Computed values

GeSi₃O₈ in C2, monoclinic
functional: SevenNet-l3i5 (machine-learned potential)
E_form: -2.50 eV per atom

delta′-Ti₂N
functional: CHGNet 0.3.0 (machine-learned potential)
V/N: 12.5 Å³/atom
experiment: volume 12.58 Å³/atom (diffraction)

CdCu₂ in I4/mmm, tetragonal
functional: AM05
N(E) within ~0.2 eV of E_F: 0.290 states/eV per atom
mean Fermi velocity ⟨v_F⟩: 10.95 10⁵ m/s

FeNbS₄ in P6̄m2, hexagonal
functional: PBE+D3(BJ)
N(E) within ~0.2 eV of E_F: 0.671 states/eV per atom
spin polarisation in the vicinity of the Fermi level: -15.53 %
max. atomic spin moment m_s: 1.501 μ_B

Ga₃AlO₆ in Cm, monoclinic, uniaxially strained by -1.2% along [010]
functional: PBE
conduction-band effective mass: 0.27 m0

W₃S₅Se, nanosheet
functional: HSE06@PBE
calculated direct band gap: 2.335 eV

B2 CsCl, under biaxial strain of +1.5% in the (111) plane, other dimensions fixed
functional: PBEsol
ε(0): 9.3
experiment: unstrained CsCl (Pm-3m): static permittivity 7.2 (infrared reflectivity oscillator fit)

Y₂Ti₂O₅S₂ in I4/mmm, tetragonal
functional: PET-MAD-S 1.6+D3(BJ) (machine-learned potential)
V/N: 14.6 Å³/atom